Computed values

r²SCAN with HSE06 band edges gives a substitutional Al impurity at the Ge site (Al$_{\mathrm{Ge}}$) in CaLi$_{2}$GeO$_{4}$ (space group I$\bar{4}$2m) (at the allowed chemical potentials that minimize its formation energy) a formation energy with Fermi level at valence band top (charge 0) of 1.50 eV and a formation energy with Fermi level at valence band top (charge -1) of 3.31 eV.
r²SCAN with spin–orbit coupling predicts that Ti3Fe2In (space group P4/mmm) has an orbital moments (spins along c, Fe) of 0.033 μB and an orbital moments (spins along a, Fe) of 0.036 μB.
r²SCAN+rVV10 gives Bi$_{3}$Ba (space group Cmcm) a daylight through a 10 nm film of 41 %.
r2SCAN meta-GGA predicts that AuCuBa$_{6}$ (space group P$\bar{3}$1c) has a field gradient's asymmetry (Ba) of 0.49 and a field gradient Vzz (Cu) of 0.64 ×10²¹ V/m².
r2SCAN meta-GGA gives ZnSiAsP (space group Cc) a hole polaron mass of 0.33 m_e.
r2SCAN meta-GGA predicts that Ni$_{2}$Mn$_{3}$Y (space group Amm2) has a nearest neighbours (Mn–Ni) of 2.52 Å and a nearest neighbours (Y–Ni) of 2.90 Å.
optB88-vdW gives OsSb2 (space group Pnnm) a formation energy of 0.03 eV per atom. As measured, it has a formation enthalpy of -22.2 kJ/mol (powder, high-temperature direct synthesis calorimetry).
r2SCAN meta-GGA gives Zn$_{3}$AuLa$_{4}$ (space group P4/mmm) a field gradient Vzz (Au) of -6.13 ×10²¹ V/m², a field gradient's asymmetry (Au) of 0.00, a quadrupole coupling size (Au) of 81.0 MHz and a highest NQR line (Au) of 40.5 MHz.